- spinel cadmium aluminate in #227: DFT-PBE atomic volume 10.9 A^3/atom
- GeTiO4 in #187: SevenNet-0 (machine-learned potential) atomic volume 23.1 A^3/atom
- zinc manganite (ZnMn2O4) in #74: DFT-PBE atomic volume 10.9 A^3/atom; vs measured: ZnMn2O4 (I41/amd): volume 10.80 Å³/atom (diffraction)
- Ge2BiSb3Te8 in #21: DFT-PBE atomic volume 33.4 A^3/atom
- HfSnGe2O8 in #35, +2.4% biaxial strain parallel to (010): SevenNet-l3i5 (machine-learned potential) atomic volume 11.7 A^3/atom
- rock-salt indium(III) phosphide: DFT (r2SCAN) atomic volume 20.7 A^3/atom; vs measured: InP (F-43m): volume 25.41 Å³/atom (diffraction)
- lithium beryllium arsenide (LiBeAs) in #129: PBEsol+D3(BJ) atomic volume 13.5 A^3/atom; vs measured: volume 14.57 Å³/atom (diffraction)
- B3AlN2Sb2 in #25: PET-OMAD-S (machine-learned potential) atomic volume 13.8 A^3/atom
- ordered Sr0.5Ca0.5RuO3 in #121, under uniaxial strain of -1% in the [100] direction: DFT (LDA) atomic volume 11.2 A^3/atom
- magnesium zinc oxide (MgZn5O6) in #8, +0.8% biaxial strain parallel to (001): vdW-DF-cx atomic volume 12.1 A^3/atom
- Ba4Cu2P3Cl3 in #12: SevenNet-l3i5 (machine-learned potential) (remark: doubtful: it relaxed to a cell whose proportions differ from the given one's by over 8%) atomic volume 31.3 A^3/atom
- hafnium tin titanium nitride (HfSnTiN3) in #156: DFT (r2SCAN) atomic volume 13.5 A^3/atom
- CdI2-type palladium ditelluride, under 1.5 GPa: DFT-PBE atomic volume 25.0 A^3/atom; vs measured: PdTe2 (P-3m1) at ambient pressure: volume 23.90 Å³/atom (113 K, diffraction)
- PbGeO2 in #36: MACE-MPA-0 (machine-learned potential) atomic volume 17.6 A^3/atom
- Pt-Cu compound Pt7Cu3 in #5: EAM (force field) atomic volume 13.8 A^3/atom
- Ga2Al4AsPSb4 in #156: PET-OMAD-S+D3(BJ) (machine-learned potential) atomic volume 25.4 A^3/atom
- Pt-Ni compound PtNi2 in #164: DFT-PBE atomic volume 12.8 A^3/atom
- ordered HgS0.5Se0.5 in #123: DFT-PBEsol atomic volume 21.7 A^3/atom
- GaAlP2 in P-4m2: DFT (LDA) atomic volume 20.1 A^3/atom
- rhodium niobium oxide (RhNbO4) in #109: DFT-PBEsol atomic volume 11.1 A^3/atom
- titanium bismuth ruthenium oxide (TiBiRu2O6) in #146, +1% biaxial strain parallel to (11-20): DFT-PBEsol atomic volume 11.6 A^3/atom
- GeSi2O6 in #21, +0.8% biaxial strain parallel to (010): DFT-PBEsol atomic volume 14.9 A^3/atom
- NbW3S7Se in #156: GFN1-xTB (tight binding) atomic volume 17.1 A^3/atom
- strontium cadmium fluoride (SrCdF4) in #166, under 12 GPa: MACE-MPA-0 (machine-learned potential) atomic volume 13.6 A^3/atom
- orthorhombic perovskite barium plumbate, under uniaxial strain of -1.5% in the [100] direction: PET-OMat-S+D3(BJ) (machine-learned potential) atomic volume 16.0 A^3/atom; vs measured: unstrained BaPbO3 (Imma): volume 15.44 Å³/atom (diffraction)
- Ga2Se3 in R-3m: DFT (LDA) atomic volume 20.5 A^3/atom; vs measured: Ga2Se3 (Cc): volume 24.56 Å³/atom (diffraction)
- ordered W0.75Mo0.25SeTe in #156, -3% biaxial strain parallel to (0001): rev-vdW-DF2 atomic volume 22.0 A^3/atom
- nickel chromate (NiCrO4) in #63, +0.8% biaxial strain parallel to (001): DFT (LDA) atomic volume 10.6 A^3/atom; vs measured: unstrained NiCrO4 (Cmcm): volume 11.51 Å³/atom (diffraction)
- silicon (Si): DFT-PBE atomic volume 20.7 A^3/atom; vs measured: volume 20.02 Å³/atom (diffraction)
- magnesium cadmium zinc oxide (MgCd2Zn3O6) in #8, under uniaxial strain of +3% in the [001] direction: MACE-MPA-0 (machine-learned potential) atomic volume 13.9 A^3/atom
- scandium aluminate (ScAlO3) in #12, under uniaxial strain of -0.75% in the [100] direction: DFT-PBEsol atomic volume 11.2 A^3/atom; vs measured: unstrained ScAlO3 (Pnma): volume 9.30 Å³/atom (293 K, diffraction)
- tin(II) chloride fluoride (SnClF) in #194: DFT (LDA) atomic volume 29.7 A^3/atom; vs measured: SnClF (Pnma): volume 22.59 Å³/atom (diffraction)